- L21 AlPd$_{2}$Zr, biaxial ε$_{∥}$ = +2%, (001) plane: PBEsol theoretical band gap 0.00 eV; vs observed: unstrained AlPd2Zr (Heusler, Fm-3m): band gap = 0 eV (a metal, no gap)
- BSi2As (space group I-42d): PBEsol lowest optical phonon at the zone centre (negative if imaginary) 143.0 cm⁻¹
- CsVOCl4 (space group C2): HSE06 theoretical band gap 2.67 eV
- LuTi2Ga4 (space group I4/mmm): r2SCAN lattice constant a 6.642 Å, lattice constant c 5.442 Å, density 7.604 g/cm³, mean distance to the nearest neighbour 2.679 Å, mean distance from Ga to its 9 nearest neighbours 2.768 Å; vs observed: a = 6.662, c = 5.484 Å (YbMo2Al4 type)
- Pt3Rh (space group Cmmm): LDA theoretical band gap 0.00 eV
- AlAgSiSe$_{4}$ (space group I-4, tetragonal): r2SCAN mean electron mass 0.23 m_e
- Pt$_{4}$TaHf (space group Pmmm, orthorhombic): HSE06 energy of formation -1.08 eV/atom
- CsAgAsCl6 (space group C2), +1% uniaxial strain along [001], other dimensions held: WC (remark: doubtful: the average over energy may be far from the value at the Fermi level itself, and can even change the other way) density of states within about 0.2 eV of the Fermi level 0.580 states/eV per atom
- Ca3S2Se (space group Immm): r2SCAN (remark: without LO-TO splitting) top optical phonon 246 cm-1
- Ba$_{4}$N$_{2}$FBr (space group R-3m, rhombohedral): PBEsol (remark: without LO-TO splitting) top optical phonon 416 cm-1
- AlCuNb$_{4}$ (space group I422, tetragonal): PBEsol density of states within about 0.4 eV of the Fermi level 0.900 states/eV per atom, highest zone-centre vibration of the computed cell 404.7 cm⁻¹
- WGe5C6 (space group C222), at 3 GPa: r²SCAN+SOC volume 12.2 Å³/atom
- YKS$_{2}$ (space group P-3m1, trigonal): HISS theoretical band gap 3.91 eV; vs observed: YKS2 (R-3m): band gap = 4.01 eV (doped, band edge in photoluminescence excitation)
- ordered In$_{0.25}$Al$_{0.75}$P$_{0.75}$Sb$_{0.25}$ (space group Pmm2, orthorhombic): HSE06 longest distance from Sb to its first shell of neighbours 2.607 Å
- ordered Cd$_{0.2}$Hg$_{0.4}$Zn$_{0.4}$S (space group I-4m2, tetragonal), at the lattice parameters of CdHg$_{2}$Zn$_{2}$Se$_{5}$: PBEsol lowest optical phonon at the zone centre (negative if imaginary) 25.33 cm⁻¹
- In3Al2SbSe6 (space group C2/m): HSE06 theoretical smallest direct gap 0.659 eV
- ordered ZnSnAs$_{1.5}$Sb$_{0.5}$ (space group C2, monoclinic), biaxial ε$_{∥}$ = -1.6%, (001) plane: PBEsol lowest optical phonon at the zone centre (negative if imaginary) 50.57 cm⁻¹
- Fe2Al3 (space group P-3m1): PET-OMat-S (machine-learned potential) (remark: not the ground state) bulk modulus 85 GPa
- PdO$_{2}$ (space group P-3m1, trigonal): LDA+U lowest optical phonon at the zone centre (negative if imaginary) 514.8 cm⁻¹
- TaAu (space group P4/nmm), +2.4% uniaxial strain along [100]: MN12-L density of states within about 0.2 eV of the Fermi level 0.710 states/eV per atom, mean Fermi velocity 5.474 10⁵ m/s
- IBr (space group P2$_{1}$/c, monoclinic), at the lattice parameters of ICl: HSE06+D3(BJ) theoretical band gap 2.51 eV
- NiPtGeSi (space group Pmm2, orthorhombic): r2SCAN lattice constant a 3.377 Å, lattice constant b 3.401 Å, lattice constant c 4.841 Å, density 10.59 g/cm³, mean distance to the nearest neighbour 2.348 Å, shortest distance from Pt to its first shell of neighbours 2.358 Å
- Zn$_{2}$Cd$_{2}$BeTe$_{5}$ (space group Imm2, orthorhombic): HSE06 theoretical band gap 2.09 eV
- Ga$_{4}$N$_{2}$AsSb (space group P3m1, trigonal): HSE06 (remark: without LO-TO splitting) top optical phonon 698 cm-1
- Sn$_{4}$Au$_{2}$Pd (space group R-3m, rhombohedral): HSE06 theoretical band gap 0.00 eV
- MoWTaTi (space group Pmmm, orthorhombic): HSE06 bulk modulus 223 GPa
- Zn$_{6}$TaSc$_{2}$ (space group P6/mmm, hexagonal): MACE-MPA-0 (machine-learned potential) volume 16.3 Å³/atom
- NbAlPb$_{2}$O$_{6}$ (space group Fm-3m, cubic): MACE-MPA-0 (machine-learned potential) volume 12.6 Å³/atom
- CaAuIn2 (space group Cmcm): r2SCAN density 8.196 g/cm³, mean distance to the nearest neighbour 2.899 Å, lattice constant a 4.577 Å, lattice constant b 10.83 Å, lattice constant c 7.632 Å, mean distance from Au to its 9 nearest neighbours 2.972 Å; vs observed: a = 4.564, b = 10.748, c = 7.597 Å (single crystal, single-crystal X-ray diffraction, on the paper's own axes)
- Mg3ZnSi2 (space group Pn-3m): PBEsol longitudinal speed of sound in a polycrystal 6.394 km/s, transverse speed of sound in a polycrystal 3.753 km/s, elastic Debye temperature 457.0 K
- paramontroseite VO2 (space group Pnma), +2% biaxial strain in the (001) plane, other dimensions held: r2SCAN density of states within about 0.4 eV of the Fermi level 0.457 states/eV per atom, spin polarisation near the Fermi level 99.98 %, largest spin moment on one atom 0.944 μB, energy relative to the unstrained cell 6.368 meV/atom, mean in-plane stress, positive in tension 4.904 GPa
- Ga2Al3PAs4 (space group R3m): HSE06 volume 22.4 Å³/atom